{"compound": "Zr4SiC2", "space_group": "P63/mmc", "method": "r²SCAN", "energy of formation [eV per atom]": -0.8}
{"compound": "Fe2O2(TeO3)", "space_group": "P2_1/c", "method": "PBEsol+DMFT at 600 K with no U on the anions", "photon energy at which an insulator's absorption reaches 5 per μm by DMFT [eV]": 2.9, "absorption coefficient at 633 nm by DMFT [per μm]": 0.0, "reflectance at 633 nm by DMFT [%]": 15, "gap of the paramagnet in DMFT's optics [eV]": 2.0, "solar absorptance of a 200 nm film by DMFT [%]": 13.9}
{"compound": "Pb3MoO6", "space_group": "C2/c", "method": "r2SCAN+rVV10", "energy of formation [eV per atom]": -1.7}
{"compound": "CaIn2F8", "space_group": "P21/c", "method": "optB86b-vdW", "calculated band gap [eV]": 4.3}
{"compound": "Ca2GdRuO6", "space_group": "P21/c", "method": "time-dependent r2SCAN", "main peak of electron energy loss by TDDFT [eV]": 36.7}
{"compound": "ZnAl2Te4", "space_group": "I-4", "method": "r²SCAN", "net moment [μB per atom]": 0.0}
{"compound": "BaTiTeO6", "space_group": "P312", "method": "r²SCAN", "electronic permittivity by r2SCAN": 3.70}
{"compound": "LiBa3Ir2O9", "space_group": "P63/mmc", "method": "time-dependent LDA", "main peak of electron energy loss by TDDFT [eV]": 27.3}
{"compound": "calcium palladium germanide (Ca3Pd4Ge4)", "space_group": "Immm", "method": "r²SCAN", "width of the hyperbolic range of photon energy [eV]": 0.00, "chroma C*": 6, "lightness L*": 78.8, "redness a*": -2, "yellowness b*": 5, "least plasma energy over polarisations [eV]": 3.12}
{"compound": "Ga5P3Te3", "space_group": "Cm", "system": "(010) face", "method": "r²SCAN", "surface energy [J/m²]": 0.5}
{"compound": "lithium niobium oxide (LiNb3O8)", "space_group": "P2_1/c", "experiment": "volume 11.39 Å³/atom (diffraction)", "method": "r2SCAN, at 300 K with vibrations", "volume at 300 K with vibrations by r2SCAN [Å³ per atom]": 11.63}
{"compound": "NaSmTe2", "space_group": "R-3m", "system": "temperature: 300", "method": "r²SCAN", "lattice thermal conductivity along c at 300 K by the Boltzmann equation in r2SCAN [W/(m K)]": 0.97}